- LaLuAl2O6 (space group R32, rhombohedral), ε_biax = +1% in the (0001) plane: DFT-PBE calculated band gap 4.83 eV
- TaNbMo (space group P3m1, trigonal): WC+SOC calculated band gap 0.00 eV
- ThPd (space group Pnma, orthorhombic): SevenNet-0 (machine-learned potential) volume 24.7 Å³/atom [experiment: volume 24.25 Å³/atom (diffraction)]
- hexagonal WC (space group P-6m2), -2% biaxial strain in the (0001) plane: DFT-PBE lowest optical phonon at the zone centre (negative if imaginary) 583.0 cm⁻¹